{"compound": "Na2Cu2BrClI2", "space_group": "P3m1", "system": "2/2 SL", "method": "hybrid DFT (HSE06)", "formation energy from the elements [eV per atom]": -1.1}
{"compound": "CuRuAl2", "space_group": "P4/mmm", "system": "1 + 1 superlattice", "method": "RPA@r²SCAN", "formation energy from the elements [eV per atom]": -0.5}
{"compound": "tetragonal barium molybdate", "method": "rSCAN", "remark": "doubtful: it includes the strain energy of another functional's geometry", "formation energy from the elements [eV per atom]": -2.8, "measured": "formation enthalpy -373.8 kcal/mol (298 K)"}
{"compound": "SrMg2P2", "space_group": "I4/mmm", "method": "DFT-LDA", "remark": "doubtful: it includes the strain energy of another functional's geometry", "formation energy from the elements [eV per atom]": -0.9}
{"compound": "SrCaAg2As2", "space_group": "P-3m1", "method": "PET-OMAD-S (machine-learned potential)", "formation energy from the elements [eV per atom]": -0.8}
{"compound": "Ni4CuAu", "space_group": "P-3m1", "system": "1/1 SL", "method": "WC", "remark": "doubtful: it includes the strain energy of another functional's geometry", "formation energy from the elements [eV per atom]": 0.2}
{"compound": "post-perovskite calcium stannate", "method": "SevenNet-0+D3(BJ) (machine-learned potential)", "formation energy from the elements [eV per atom]": -2.4}
{"compound": "Sr2Y2CuAgSeSTe4", "space_group": "Cm", "system": "2/2 SL", "method": "DFT (r2SCAN)", "formation energy from the elements [eV per atom]": -1.6}
{"compound": "BaSrLa2N2O2", "space_group": "R3m", "system": "1/1 SL", "method": "hybrid DFT (HSE06)", "formation energy from the elements [eV per atom]": -2.0}
{"compound": "CuHg2BSe2S2", "space_group": "P-4", "system": "2/2 SL", "method": "DFT (PBEsol)", "formation energy from the elements [eV per atom]": -0.2}
{"compound": "Ni6SnSb", "space_group": "P-6m2", "system": "1 + 1 superlattice", "method": "DFT (r2SCAN)", "formation energy from the elements [eV per atom]": -0.1}
{"compound": "La2Ni2SnSiN2", "space_group": "P21/m", "system": "2 + 2 superlattice", "method": "DFT-LDA", "remark": "doubtful: it includes the strain energy of another functional's geometry", "formation energy from the elements [eV per atom]": -1.0}
{"compound": "Cr8InGa", "space_group": "P4/m", "system": "1/1 SL", "method": "r²SCAN-L", "remark": "not the ground state; doubtful", "formation energy from the elements [eV per atom]": 0.2}
{"compound": "MnPtSe2S2", "space_group": "Cm", "system": "1/1 SL", "method": "rev-vdW-DF2", "formation energy from the elements [eV per atom]": -0.5}
{"compound": "TaNi2Pd", "space_group": "Pmmn", "method": "PET-OMat-S (machine-learned potential)", "formation energy from the elements [eV per atom]": -0.4}
{"compound": "PuGa2", "space_group": "P6/mmm", "method": "DFT (PBEsol)", "formation energy from the elements [eV per atom]": -0.5, "measured": "formation enthalpy -189.9 kJ/mol (solution calorimetry)"}
{"compound": "SrLiCuO2", "space_group": "P-4m2", "system": "2/2 SL", "method": "vdW-DF2", "formation energy from the elements [eV per atom]": -2.1}
{"compound": "purple plague (AuAl2)", "space_group": "Fm-3m", "method": "hybrid DFT (HSE06)", "remark": "doubtful: it includes the strain energy of another functional's geometry", "formation energy from the elements [eV per atom]": -0.5, "measured": "formation enthalpy -30.2 kcal/mol (298 K)"}
{"compound": "Sc2C", "space_group": "P-3m1", "method": "RPA@r²SCAN", "formation energy from the elements [eV per atom]": -0.5}
{"compound": "Nb2B3", "space_group": "Cmcm", "method": "DFT (PBEsol)", "formation energy from the elements [eV per atom]": -0.8}
{"compound": "Zr3Ti3Sn2", "space_group": "P-6m2", "system": "1/1 SL", "method": "DFT (r2SCAN)", "formation energy from the elements [eV per atom]": -0.3}
{"compound": "HfZrTiAlN", "space_group": "Pmma", "system": "2/2 SL", "method": "PET-OMat-S (machine-learned potential)", "formation energy from the elements [eV per atom]": -1.0}
{"compound": "Ta2AsP", "space_group": "Cm", "method": "PET-MAD-S 1.6 (machine-learned potential)", "formation energy from the elements [eV per atom]": -0.8}
{"compound": "Sr2Pd4ZnGe3", "space_group": "P-4m2", "method": "DFT (r2SCAN)", "formation energy from the elements [eV per atom]": -0.7}